Calculated properties

| Compound | Symmetry | measured | Method | Average volume per atom [Å3/atom] |
|---|---|---|---|---|
| AgCu2BiSe4 | Fmm2, #42 | - | PBEsol | 24.3 |
| HfSe | I41md, #109 | - | PET-MAD-S 1.6+D3(BJ) (machine-learned potential) | 19.1 |
| MgCdSSe | Cm, #8 | - | PET-OMAD-S (machine-learned potential) | 25.3 |
| BaSrZr2O6 | Imm2, #44 | - | MACE-MPA-0 (machine-learned potential) | 14.9 |
| La4Pd2Ag5 | P2/m | - | PBEsol | 23.9 |
| CaZn3Ga | Fmm2, #42 | - | SevenNet-0 (machine-learned potential) | 19.3 |
| Ba2AuP | R-3m, #166 | - | MACE-MPA-0 (machine-learned potential) | 37.6 |
| Ga2AlAs3 | I-4m2, #119 | - | PBEsol | 22.7 |
| FrK2NbO4 | I-42m | - | PET-MAD-S 1.6 (machine-learned potential) | 22.2 |
| Cs4Rb4Te3Se | I4mm | - | r2SCAN | 53.6 |
| CaCu2O3 | Pmmn, #59 | - | PBEsol | 12.1 |
| GaAs | Cmc21 | GaAs (F-43m): volume = 22.59 Å³/atom (diffraction) | PET-OMat-S (machine-learned potential) | 23.8 |
| CsRb2Au3SbAs | Cm, #8 | - | PET-MAD-S 1.6 (machine-learned potential) | 32.8 |
| tetragonal YSi2 | - | YSi2 (P6/mmm): volume = 17.71 Å³/atom (diffraction) | r2SCAN+SOC | 19.2 |
| KLiAgVO4 | I-4, #82 | - | MACE-MPA-0+D3(BJ) (machine-learned potential) | 13.8 |
| RhSnPb | Ima2, #46 | - | CHGNet 0.3.0 (machine-learned potential) | 21.8 |
| LuScCu2O2S2 | P4mm, #99 | - | SevenNet-0 (machine-learned potential) | 14.2 |
| Ti2WCo3AlGe2 | Pm | - | PET-OMat-S (machine-learned potential) | 13.7 |
| Y2IrSi2 | P4/mbm, #127 | - | r2SCAN | 18.9 |
| Cs2NH5 | Cm | - | PBEsol | 19.5 |
| U2Fe2Sn | P4/mbm, #127 | volume = 18.34 Å³/atom (diffraction) | PBEsol | 17.1 |
| Hf4Se5Te3 | Pm | - | rVV10 | 28.2 |
| MgZr2Au3 | P4/mmm | - | r2SCAN | 18.9 |
| In2TeS | Pmn21 | - | PBEsol | 27.4 |
| HfTiGe4 | C2/m, #12 | - | PBEsol | 16.6 |
| WRhPt | I4mm, #107 | - | PET-OMAD-S (machine-learned potential) | 14.7 |
| CuSnO3 | R-3, #148 | - | PBEsol | 11.3 |
| AuCu3-type YTl3 | Pm-3m | volume = 25.63 Å³/atom (diffraction) | r2SCAN | 26.5 |
| Zn2CdHg2Se2Te3 | P1 | - | LDA | 28.0 |
| Na2HgF4 | C2/m, #12 | - | SevenNet-0 (machine-learned potential) | 15.7 |
| RbSrCl3 | Pnma | - | HSE06 | 34.1 |
| Ge6TeSe5 | Cm | - | r2SCAN | 24.6 |